DFT results

When Co2B (I4/mcm) is calculated with PET-OMat-S (machine-learned potential), the formation energy is -0.26 eV atom⁻¹.
When Ti2CN (R-3m) is calculated with GFN1-xTB (tight binding), the volume per atom is 9.5 A^3/atom.
When intermetallic Li2CdPb (Fm-3m) is calculated with PET-MAD-S 1.6 (machine-learned potential) (remark: without LO-TO splitting), the highest Γ-point phonon frequency is 288 cm^-1.
We ran HSE06 on Cd2SnGeO6 (R3) and found that its calculated band gap is 2.56 eV.
Experimentally, VPt3 (I4/mmm) has a formation enthalpy of -110 kJ/mol (direct synthesis calorimetry at 1473 K). We ran PBE on L12 VPt3 and found that its formation energy is -0.45 eV atom⁻¹.
When InGaSeTe (P3m1) is calculated with PET-OMat-S+D3(BJ) (machine-learned potential), the volume per atom is 29.7 A^3/atom.
We ran GLLB-SC on Al4AsSb3 (Cm) (+0.75% equibiaxial strain in (010)) and found that its calculated minimum direct energy gap is 1.657 eV.
When In2GaSb3 (indium gallium antimonide) (P3m1) is calculated with PET-OMat-S (machine-learned potential), the bulk modulus B is 37 GPa.